siderite (FeCO₃); r2SCAN; formation energy per atom -1.4 eV/atom; vs measured: formation enthalpy = -740.6 kJ/mol (298 K)
TiClF₃ (space group I4/m, No. 87); r²SCAN+rVV10; formation energy per atom -3.2 eV/atom
Cs₂CdF₄ (space group I4/mmm, No. 139); r2SCAN; formation energy per atom -2.8 eV/atom
MgZr₃H₈ (space group Pm3̄m, No. 221); r2SCAN; formation energy per atom -0.5 eV/atom
Ca₂ZnN₂ (space group I4/mmm, No. 139); r²SCAN+rVV10; formation energy per atom -0.9 eV/atom; vs measured: formation enthalpy = -0.785 eV/atom (298 K, calorimetry)
LaYCu₂Ge₂H₂ (space group P3̄m1, No. 164); r2SCAN; formation energy per atom -0.7 eV/atom
KPtSe (space group P6̄m2, No. 187); r2SCAN; formation energy per atom -0.7 eV/atom
RbTlBi₂O₄ (space group C2, No. 5); r2SCAN; formation energy per atom -1.2 eV/atom
Li₂Ca₃V₂F₁₂ (space group C2/m, No. 12); r²SCAN+U; formation energy per atom -3.6 eV/atom
LiTlCl₂ (space group I4/mcm, No. 140); r2SCAN; formation energy per atom -1.6 eV/atom
rock salt InTe; r²SCAN+rVV10; formation energy per atom -0.4 eV/atom; vs measured: InTe (I4/mcm): formation enthalpy = -17.2 kcal/mol, or -0.373 eV/atom (298 K)
Mn4NCl5 (space group C2/m); r²SCAN+U+rVV10; formation energy per atom -1.3 eV/atom
Fe₃Bi (space group Pm3̄m, No. 221); r2SCAN; formation energy per atom 0.4 eV/atom
Tl₃MnFeS₄ (space group Cmm2, No. 35); r2SCAN; formation energy per atom -0.6 eV/atom
Cs₃Cr₂H₃F₆ (space group R3m, No. 160); r²SCAN+rVV10; formation energy per atom -2.2 eV/atom
Li₂SnS₃ (space group C2/m, No. 12); PBE; formation energy per atom -0.9 eV/atom
Li₃TbBi₂ (space group P3̄m1, No. 164); r2SCAN; formation energy per atom -0.8 eV/atom
CuF₃ (space group Fd3̄m, No. 227); r2SCAN; formation energy per atom -1.6 eV/atom
CsAlMo₂O₈ (space group P3̄m1, No. 164); r2SCAN; formation energy per atom -2.5 eV/atom
Pt₃Sn₇Bi₂ (space group P3m1, No. 156); r2SCAN; formation energy per atom -0.3 eV/atom
perovskite SrHfS₃; r2SCAN; formation energy per atom -2.1 eV/atom
SrAg₂SnSe₄ (space group I4̄2m, No. 121), NM calculation; HSEsol; formation energy per atom -0.8 eV/atom
MgAu2O4 (space group I41); r2SCAN; formation energy per atom -1.0 eV/atom
AcGa2Si2 (space group I4/mmm); r2SCAN; formation energy per atom -0.3 eV/atom
NbRhSn (space group F-43m); PBE; formation energy per atom -0.5 eV/atom
YCo₂Si₂ (space group I4/mmm, No. 139); r2SCAN; formation energy per atom -0.8 eV/atom
KAlO₂ (space group P2₁2₁2₁, No. 19); r2SCAN; formation energy per atom -2.8 eV/atom; vs measured: KAlO2 (Pbca): formation enthalpy = -1141 kJ/mol (298 K)
K₂FeAlO₄ (space group Pc, No. 7); r²SCAN+U; formation energy per atom -2.3 eV/atom
CePtSi₂ (space group P4/nmm, No. 129); r2SCAN; formation energy per atom -0.7 eV/atom
Mg₂O(SO₄) (space group I4₁/amd, No. 141), NM calculation; r2SCAN; formation energy per atom -2.3 eV/atom
ordered Sr₁.₅Ca₀.₅Bi (space group Immm, No. 71); r2SCAN; formation energy per atom -1.0 eV/atom
PaIrAl (space group P-62m); r2SCAN; formation energy per atom -1.0 eV/atom